DFT results

WAl₆ (space group Cmcm) by r2SCAN -> formation energy from the elements -0.03 eV per atom
Y₂Be₃Si₅ (space group P3̄m1) by r2SCAN -> formation energy from the elements -0.25 eV per atom
NbWB (space group C2/m) by r2SCAN -> formation energy from the elements -0.43 eV per atom
B2 MgAg by r2SCAN -> formation energy from the elements -0.21 eV per atom; vs lab value: formation enthalpy -37.6 kJ/mol (B2)
Zr₄VN (space group C2/c) by r2SCAN -> formation energy from the elements -0.57 eV per atom
YSc2O4 (space group Cmcm) by r2SCAN -> formation energy from the elements -3.64 eV per atom
2H-TaS₂ (space group P6₃/mmc) by r2SCAN+rVV10 -> formation energy from the elements -1.21 eV per atom; vs lab value: formation enthalpy -354 kJ/mol (powder, Kubaschewski's thermochemical tables)
Sc₃Ta₂S₁₀ (space group P1̄), spin-unpolarized by r2SCAN+D4 -> formation energy from the elements -1.55 eV per atom
BaY₅O₈ (space group Pmn2₁) by r2SCAN -> formation energy from the elements -3.56 eV per atom
Y₁₁W₁₂SiO₄₈ (space group P1) by HSE06 -> formation energy from the elements -2.65 eV per atom
Bi₃ScTa₁₂O₃₆ (space group Pm) by r2SCANh -> formation energy from the elements -2.89 eV per atom
La₆MgO₄(PO₄)₄ (space group P1̄) by HSE06 -> formation energy from the elements -3.16 eV per atom
CsBa₅Ti₁₇NbSb₂₄ (space group Fmm2) by r2SCAN+rVV10 -> formation energy from the elements -0.74 eV per atom
KB₂₁H₁₈ (space group P6₃/m) by r2SCAN -> formation energy from the elements -0.20 eV per atom
CsSrRu₄Ge₂As₂ (space group P4/mmm) by r2SCAN -> formation energy from the elements -0.53 eV per atom
Hf₃Ru₄Bi (space group Im3̄m) by r2SCAN+rVV10 -> formation energy from the elements -0.51 eV per atom
Lu2C (space group P42/mnm) by r2SCAN+D4 -> formation energy from the elements -0.38 eV per atom
CsCu₆ (space group P3̄m1) by r2SCAN+rVV10 -> formation energy from the elements 0.09 eV per atom
Rb₄La₄Ta₆ReSbO₂₈ (space group P1) by r2SCANh -> formation energy from the elements -2.97 eV per atom
RbHf₄N₅ (space group R3m) by r2SCAN -> formation energy from the elements -1.69 eV per atom
LiNi₂MnO₄ (space group Cmmm) by r2SCAN+U -> formation energy from the elements -1.68 eV per atom
Ag8InAl6MoF32 (space group P-1) by r2SCAN -> formation energy from the elements -2.76 eV per atom
Ba₇CaCu₄Ir₄O₂₄ (space group P2) by r2SCAN+U -> formation energy from the elements -1.87 eV per atom
Sc6Hf4C8Te (space group P2/m) by r2SCAN -> formation energy from the elements -0.89 eV per atom
rock-salt HfC, spin-unpolarized by r2SCAN -> formation energy from the elements -1.09 eV per atom; vs lab value: HfC (Fm-3m): formation enthalpy -54.2 kcal/mol, or -1.18 eV/atom (298 K)
KBeAlTe₃ (space group C2/c) by r2SCAN+rVV10 -> formation energy from the elements -0.77 eV per atom
WMn₂B₄ (space group Immm) by r2SCAN -> formation energy from the elements -0.39 eV per atom
Ga (space group Fm3̄m) by r2SCAN -> formation energy from the elements 0.14 eV per atom
Ca2NiAl4Si2 (space group I4/mmm) by r2SCAN -> formation energy from the elements -0.53 eV per atom
Cu₃PSe₄ (space group I4̄2m) by r2SCAN -> formation energy from the elements -0.20 eV per atom
ordered ZnTe₀.₅S₀.₅ (space group I4̄2d) by r2SCAN -> formation energy from the elements -0.74 eV per atom
KNdCuWO6 (space group P21/m) by HSE06 -> formation energy from the elements -2.23 eV per atom